First-principles data

At the DFT-PBEsol level, Sr2HfZrO6 [P4/mmm] (at 20 GPa) (remark: doubtful) shows a hole mass (harmonic mean over directions) of 1.148 m_e.
At the DFT-PBE level, ordered Hf<sub>0.25</sub>Zr<sub>0.75</sub>O<sub>2</sub> [P-42m] (-3% biaxial strain in the (110) plane, other dimensions held) (remark: doubtful) shows a hole mass (harmonic mean over directions) of 1.084 m_e.
At the DFT-PBE level, SnGeSi<sub>2</sub>O<sub>8</sub> [C2] (+2.4% biaxial strain in the (100) plane) (remark: doubtful) shows a hole mass (harmonic mean over directions) of 3.663 m_e.
According to DFT-PBE, AlGa<sub>5</sub>P<sub>6</sub> [Cm] (-3% uniaxial strain along [010]) has a hole mass (harmonic mean over directions) of 0.232 m_e, an energy relative to the unstrained cell of 8.294 meV/atom and a uniaxial stress, positive in tension of -4.205 GPa.
According to PBE+D3(BJ), 1T-HfSe<sub>2</sub> (+3% biaxial strain in the (0001) plane, other dimensions held) (remark: doubtful) has a hole mass (harmonic mean over directions) of 0.459 m_e.
At the DFT-PBEsol level, ordered Sn<sub>0.5</sub>Ge<sub>0.5</sub>N [Ima2] (-1.5% biaxial strain in the (010) plane) shows a hole mass (harmonic mean over directions) of 0.601 m_e.
According to GFN1-xTB (tight binding), 4H-GeC (+2% biaxial strain in the (0001) plane, other dimensions held) has a hole mass (harmonic mean over directions) of 0.480 m_e, an energy relative to the unstrained cell of 12.06 meV/atom and a mean in-plane stress, positive in tension of 7.424 GPa.
According to rev-vdW-DF2, B6N5P [R32] (at 2 GPa) has a hole mass (harmonic mean over directions) of 0.453 m_e.
According to DFT-PBE, Bi<sub>2</sub>O<sub>2</sub>Se [I4/mmm] (at 4.5 GPa) has a hole mass (harmonic mean over directions) of 0.495 m_e. Experimentally, Bi2O2Se (I4/mmm) at ambient pressure has a hole mass of 0.3 m_e (single crystal, transverse, ARPES).
According to DFT (LDA), As<sub>2</sub>Se<sub>3</sub> [C2/m] (remark: doubtful: the k-points may have missed a band edge, or a crossing of bands) has a hole mass (harmonic mean over directions) of 0.216 m_e.
According to DFT-PBE, Cd<sub>2</sub>As<sub>3</sub>I [C2/c] (+4.5% biaxial strain in the (001) plane, other dimensions held) has a hole mass (harmonic mean over directions) of 0.483 m_e.
At the DFT-PBEsol level, Al<sub>5</sub>GaAs<sub>6</sub> [Pmm2] shows a hole mass (harmonic mean over directions) of 0.207 m_e.
According to DFT-PBE, Ta<sub>2</sub>HfZnO<sub>8</sub> [P2] (remark: doubtful) has a hole mass (harmonic mean over directions) of 2.886 m_e.
At the DFT-r2SCAN level, CrO3 [Ama2] (+3% uniaxial strain along [100]) (remark: doubtful) shows a hole mass (harmonic mean over directions) of 2.121 m_e.
At the DFT-r2SCAN level, BaCaSn2O6 [P4/mmm] (remark: doubtful) shows a hole mass (harmonic mean over directions) of 1.944 m_e.
At the vdW-DF-cx level, baddeleyite (ZrO<sub>2</sub>) (-3% biaxial strain in the (001) plane) (remark: doubtful) shows a hole mass (harmonic mean over directions) of 2.109 m_e.
At the TPSS level, AgAu3O2 [R-3m] (-1.5% biaxial strain in the (0001) plane) shows a hole mass (harmonic mean over directions) of 0.344 m_e, an energy relative to the unstrained cell of 1.738 meV/atom and a mean in-plane stress, positive in tension of -1.049 GPa.
According to GLLB-SC, Al<sub>3</sub>SbAs<sub>2</sub> [P3m1] has a hole mass (harmonic mean over directions) of 0.263 m_e.
According to rev-vdW-DF2, SnGeBi4Se8 [C2/m] (remark: doubtful: the gap is so narrow that the bands may be inverted) has a hole mass (harmonic mean over directions) of 0.157 m_e.
According to r²SCAN+D4, B1 LiF (remark: doubtful) has a hole mass (harmonic mean over directions) of 2.366 m_e.
According to r²SCAN+rVV10, BiAgO<sub>2</sub> [P4mm] (remark: doubtful: the gap is so narrow that the bands may be inverted) has a hole mass (harmonic mean over directions) of 0.526 m_e.
According to DFT-PBE, Sc2YAlN4 [C2/m] has a hole mass (harmonic mean over directions) of 0.400 m_e.
At the rev-vdW-DF2 level, Li<sub>2</sub>SiO<sub>3</sub> [Cmc2<sub>1</sub>] shows a hole mass (harmonic mean over directions) of 2.463 m_e.
At the rVV10 level, W4SeTe7 [Pm] (remark: doubtful) shows a hole mass (harmonic mean over directions) of 1.347 m_e.
According to DFT (LDA), SrGe<sub>2</sub>O<sub>5</sub> [P-1] (remark: doubtful) has a hole mass (harmonic mean over directions) of 2.653 m_e.
According to WC, ordered In<sub>0.5</sub>Ga<sub>1.5</sub>O<sub>3</sub> [R3] (-1.5% biaxial strain in the (0001) plane) (remark: doubtful) has a hole mass (harmonic mean over directions) of 1.357 m_e.
At the r²SCAN+D3(BJ) level, HfS<sub>2</sub> [P6<sub>3</sub>mc] shows a hole mass (harmonic mean over directions) of 0.810 m_e.
According to optB88-vdW, WMoNa<sub>4</sub>O<sub>8</sub> [F-43m] (+2.4% uniaxial strain along [110], other dimensions held) has a hole mass (harmonic mean over directions) of 3.739 m_e.
According to DFT-r2SCAN, hexagonal diamond Si [P63/mmc] has a hole mass (harmonic mean over directions) of 0.264 m_e. In the lab, Si (Fd-3m) shows a hole mass of 0.49 m_e (300 K).
According to DFT-r2SCAN, NbTaAlYO<sub>8</sub> [P2] (on the lattice of YScTaNbO8) has a hole mass (harmonic mean over directions) of 1.936 m_e.
At the DFT-PBEsol level, ordered Ga<sub>0.75</sub>In<sub>0.25</sub>P [R3m] shows a hole mass (harmonic mean over directions) of 0.223 m_e.
At the r²SCAN+D3(BJ) level, H<sub>12</sub>CuGeN<sub>2</sub>O<sub>6</sub> [P-1] shows a hole mass (harmonic mean over directions) of 2.148 m_e and a largest spin moment on one atom of 0.644 μB.